First-principles data

PBEsol gives the Zr-Cr-Ag compound Zr2CrAg in P4/mmm a volume of 17.9 Å³/atom.
r2SCAN+rVV10 gives C6H2Br2N2O in P212121 (under 1 GPa) a calculated energy gap of 2.07 eV.
HSE06+D3 gives C16H28N2O2Hg in C2 a calculated min. direct gap of 3.937 eV.
PBEsol predicts that Mg14Si5O24 in Pbam (-1% biaxial strain in the (001) plane) has a calculated energy gap of 4.94 eV.
HSE06 predicts that Cd4MgS4Te in Imm2 has a calculated energy gap of 1.62 eV.
r2SCAN gives SrGe2I6 in C2/m (+2% (001) biaxial strain, out-of-plane dimension fixed) a conduction-band effective mass of 0.53 m_e.
HISS predicts that C2N2O6S2 in C2/c (under 6 GPa) has a conduction-band effective mass of 2.65 m_e.
PBEsol predicts that La6SiPb2 in Amm2 has an E_form of -0.53 eV per atom.
EAM (force field) predicts that the Ti-Mo-Al compound TiMo4Al in C2/m (-0.75% axial strain in the [001] direction) has a total energy per atom referenced to zero strain of 0.623 meV atom⁻¹ and a longitudinal stress in uniaxial tension (+) or compression (−) of -1.648 GPa.
HSE06 predicts that magnesium zinc vanadium oxide (Mg3ZnV2O8) in R-3m (+1.2% axial strain in the [0001] direction) has a magnetization M of 0.14 μB per atom.
PET-OMat-S (machine-learned potential) predicts that the W-Mo-Ir-Co compound WMoIr2Co4 in Amm2 has an E_form of -0.17 eV per atom.
PET-OMat-S (machine-learned potential) predicts that the Mn-Co-Ga compound MnCo4Ga3 in Pmmm (remark: without LO-TO splitting) has an ω_max(Γ) of 279 cm-1.
HSE12s predicts that the Cr-In compound CrIn12 in Im-3 (remark: not the ground state) has an electronic DOS in a window of about ±0.4 eV centered on the Fermi energy of 0.409 states/eV per atom, a spin polarisation in the vicinity of the Fermi level of -5.16 % and a largest atomic spin magnetic moment of 4.437 μ_B.
MACE-MPA-0 (machine-learned potential) predicts that Nb2AlC MAX phase in P63/mmc has a volume of 14.8 Å³/atom.
PBEsol predicts that cadmium tin chloride (CdSnCl6) in R-3 has a lowest zone-center optical phonon frequency (negative if imaginary) of 62.25 cm-1.
HSE06 gives MgHg2Zn2Te5 in F222 a lattice parameter a of 6.359 Å, a cell parameter along the b axis of 6.358 Å, a unit-cell edge length c of 32.05 Å, a crystallographic density Dx of 6.121 g/cm3 and a mean NN distance of 2.737 Å.
r2SCAN predicts that the Ta-Mo-Co-Cu compound TaMoCo3Cu in R3m has an E_form of 0.00 eV per atom.
PBEsol predicts that ZnMg2S2Se in C2 has a hole eff. mass (directional harmonic avg.) of 0.426 m_e, a Hill-averaged shear modulus GH of 39.82 GPa, a VRH-averaged elastic modulus E of 100.8 GPa, a Poisson's ratio (Voigt–Reuss–Hill average) of 0.265 and a polycrystalline longitudinal sound velocity of 5.696 km s⁻¹.
r2SCAN+D3(BJ) predicts that rhombohedral As (+1.5% axial strain in the [11-20] direction) has a total energy per atom referenced to zero strain of 1.278 meV atom⁻¹ and a longitudinal stress in uniaxial tension (+) or compression (−) of 1.361 GPa.
DSH gives NaBa2O6At in Fm-3m (-2.4% axial strain in the [001] direction) a calculated energy gap of 4.48 eV.
rVV10 gives tin molybdenum sulfide (SnMoS4) in P2/m an electronic DOS in a window of about ±0.2 eV centered on the Fermi energy of 0.388 states/eV per atom, a Hill-averaged shear modulus GH of 25.58 GPa, a VRH-averaged elastic modulus E of 63.81 GPa and a Poisson's ratio (Voigt–Reuss–Hill average) of 0.247.
Stillinger-Weber (force field) predicts that ordered Cd0.25Hg0.75S in P-43m (+1.5% equibiaxial strain in (110)) has a total energy per atom referenced to zero strain of 3.960 meV atom⁻¹ and an average of the two in-plane principal stresses (tension taken as positive) of 1.670 GPa.
HSE06 predicts that lead niobium oxide (PbNb6O16) in Amm2 has a calculated min. direct gap of 3.559 eV.
r2SCAN predicts that an ultrathin sheet of ordered W0.5Mo0.5O3 (remark: doubtful) has an ionization energy of 9.15 eV.
r2SCAN predicts that strontium lead oxide (Sr2Pb3O8) in C2/m has a volume of 16.5 Å³/atom.
r2SCAN gives the La-Cu compound La3Cu in Pnma (+1.5% equibiaxial strain in (001)) a maximum distance from Cu to its first-shell neighbors of 3.092 Å and an out-of-plane strain normal to (001) of -1.422 %.
Experimentally, In2O3 (cubic, Ia-3) at ambient pressure has an electron mass of 0.3 m_e. PBEsol predicts that indium oxide (In2O3) in C2/m (under 15 GPa) has a conduction-band effective mass of 0.16 m_e.
rev-vdW-DF2 gives HgCN2 in P21/c (-1.5% (001) biaxial strain, out-of-plane dimension fixed) a strong-absorption onset (α = 10 μm⁻¹) of 2.834 eV, a reflectance at 589 nm of 20.30 %, a refractive index at 589 nm of 2.640, an extinction coefficient at 589 nm of 0.023, a refractive index at 193 nm of 2.065 and an extinction coefficient at 193 nm of 1.268.
r2SCAN predicts that In2Ga2Al2AsN5 in C2 has a volume of 13.9 Å³/atom.
PBEsol predicts that MoCo4Al5 in P4/mmm (-3% biaxial strain in the (100) plane) has a total energy per atom referenced to zero strain of 14.95 meV atom⁻¹ and an average of the two in-plane principal stresses (tension taken as positive) of -6.389 GPa.
r2SCAN gives Pb3RuFe2O9 in P4/mmm an electronic DOS in a window of about ±0.4 eV centered on the Fermi energy of 0.257 states/eV per atom, a spin polarisation in the vicinity of the Fermi level of 20.55 % and a largest atomic spin magnetic moment of 3.624 μ_B.
When unstrained ZnGeP2 (I-42d) is measured, the volume is 20.05 Å³/atom (diffraction). HSE06 predicts that chalcopyrite ZnGeP2 in I-42d (-0.5% equibiaxial strain in (110)) has a volume of 19.9 Å³/atom.